[r2SCAN meta-GGA] AlFe5Zr2B2 (Pbam): volume per atom = 12.1 Å^3/atom
[r²SCAN+U] Cr3GaMn2O8 (R-3m): volume per atom = 10.8 Å^3/atom
[r²SCAN+rVV10] MgCsAt3 (P6_3/mmc): volume per atom = 43.4 Å^3/atom
[r2SCAN meta-GGA] Rh2CeSi2 (I4/mmm): volume per atom = 16.9 Å^3/atom
[r2SCAN meta-GGA] Cu3Pd4Sb (Pmma): volume per atom = 14.4 Å^3/atom
[r2SCAN meta-GGA] U3YP4 (Cmmm): volume per atom = 23.1 Å^3/atom
[r2SCAN meta-GGA] Ta2Pd9Te (P4/mmm): volume per atom = 15.9 Å^3/atom
[r2SCAN meta-GGA] AgVCl6 (R-3): volume per atom = 22.8 Å^3/atom
[r2SCAN meta-GGA] Sc3Zr2Ni2 (C2/m): volume per atom = 19.7 Å^3/atom
[r2SCAN meta-GGA] Tl2B4O7 (P-1): volume per atom = 13.4 Å^3/atom [expt.: volume = 13.35 Å³/atom (diffraction)]
[r2SCAN meta-GGA] ZnPdIrMg (Pmmm): volume per atom = 14.2 Å^3/atom
[r2SCAN meta-GGA] Sr2YReO6 (P21/c): volume per atom = 13.8 Å^3/atom
[r²SCAN+rVV10] Sc2Ag5Cl12 (C2/m): volume per atom = 23.4 Å^3/atom
[r2SCAN meta-GGA] In3AuCa (I4mm): volume per atom = 25.2 Å^3/atom
[r2SCAN meta-GGA] AlZnNiTi (F-43m): volume per atom = 13.4 Å^3/atom
[r2SCAN meta-GGA] La2Ni3PdSn4 (P-4m2): volume per atom = 20.9 Å^3/atom
[r2SCAN meta-GGA] PtGe (C2/m): volume per atom = 17.0 Å^3/atom [expt.: PtGe (Pnma): volume = 16.14 Å³/atom (diffraction)]
[r2SCAN meta-GGA] NaMnSb (P4/nmm): volume per atom = 24.7 Å^3/atom
[r2SCAN meta-GGA] Ni2H (P-3m1): volume per atom = 7.7 Å^3/atom
[r2SCAN meta-GGA] BeCuScP2 (P3m1): volume per atom = 14.9 Å^3/atom
[r2SCAN meta-GGA] ScPdGa3 (Pm-3m): volume per atom = 16.6 Å^3/atom
[r²SCAN+rVV10] C8H6FKO3 (P2_1/c): volume per atom = 10.5 Å^3/atom
[r²SCAN+rVV10] GaInTeSe (P3m1): volume per atom = 29.9 Å^3/atom
[r2SCAN meta-GGA] Ir5NiHf6 (Immm): volume per atom = 17.2 Å^3/atom